DFT results

[DFT (PBEsol)] AgAlSSe [R3m, no. 160], -1.5% biaxial strain parallel to (0001): theoretical VBM–CBM gap = 0.00 eV
[r2SCAN meta-GGA] ordered Ta0.5Nb0.5N [P3m1, no. 156], at 20 gigapascals: V/N = 12.1 A^3/atom
[DFT (PBEsol)] AlB2-type YB2 [P6/mmm], +2.4% biaxial strain in the (0001) plane: minimum optical phonon frequency ω_min at the Γ point (imaginary modes negative) = 347.3 1/cm
[DFT (PBEsol)] SrCu4As2 [R-3m, no. 166], -1% biaxial strain parallel to (0001): V/N = 16.3 A^3/atom; vs measured: unstrained SrCu4As2 (R-3m): volume 17.08 Å³/atom (diffraction)
[DFT-LDA] CoPt [P6_3/mmc, no. 194], FM ordering: theoretical VBM–CBM gap = 0.00 eV; vs measured: CoPt (P4/mmm): band gap 0 eV (metallic, no gap)
[rVV10] CdPbSe2 [P4mm]: ΔHf = -0.31 eV atom⁻¹
[DFT-LDA] LiNbO3-type ZnGeO3 [R3c], -1% biaxial strain in the (10-10) plane: V/N = 9.1 A^3/atom
[GW (G0W0 from PBEsol)] h-boron nitride, under uniaxial strain of -1% in the [11-20] direction: theoretical VBM–CBM gap = 5.12 eV; vs measured: unstrained BN (hexagonal (α-BN), P63/mmc): band gap 6.0 eV (approximate)
[PBEsol+D3] SnSi2O6 [C2, no. 5], under uniaxial strain of +3% in the [100] direction: V/N = 13.0 A^3/atom
[DFT-LDA] InSe (indium(II) selenide) [I4/mcm, no. 140]: minimum optical phonon frequency ω_min at the Γ point (imaginary modes negative) = -45.53 1/cm
[DFT (PBEsol)] cubic SrNbO3: calculated density = 5.846 g cm⁻³, mean nearest-neighbour distance = 2.176 Å, lattice parameter along the a axis = 4.019 Å, average Nb-site bond length (6 nearest neighbors) = 2.009 Å; vs measured: a = 4.023 Å (cubic perovskite)
[DFT (PBE)] ordered Ga0.25Sc0.5Al0.25N [P2/m, no. 10]: theoretical min. direct gap = 1.124 eV